First-principles data

1. strontium cobalt aluminum oxide SrCoAlO₆ in P-31c, #163, keeping the SrCoGaO₆ lattice: PBEsol+DMFT largest lasting moment of a d shell in the paramagnet 1.511 μB, largest instantaneous moment of a d shell 2.188 μB
2. B₂Ba₂O₆Zn in R-3m, #166: TPSS hole mass (harmonic mean over directions) 1.320 m_e
3. Mn2MoN in P-6m2: HSE06 hybrid DFT density of states within about 0.2 eV of the Fermi level 0.648 states/eV per atom, spin polarisation near the Fermi level 1.12 %, largest spin moment on one atom 3.162 μB
4. CoGe₂ (cobalt digermanide) in Cmce, #64, +1% [100] uniaxial strain: DFT (PBEsol) volume 14 Å³/atom
5. zirconium titanium tin germanide Zr₃Ti₃Sn₂Ge in P-62m, #189: DFT (PBEsol) bulk modulus 126 GPa
6. K2NiF4-type calcium orthogermanate: HSE06 hybrid DFT volume 12 Å³/atom [experiment: Ca2GeO4 (Pnma): volume 14.46 Å³/atom (295 K, diffraction)]
7. carbon dioxide phase III, +2.4% [100] uniaxial strain, lateral dimensions fixed: HSE06+D3 electron effective mass 0.71 m_e
8. intermetallic BaLiBi in P6₃/mmc, #194: GW (G0W0 from HSE06) theoretical smallest direct gap 1.392 eV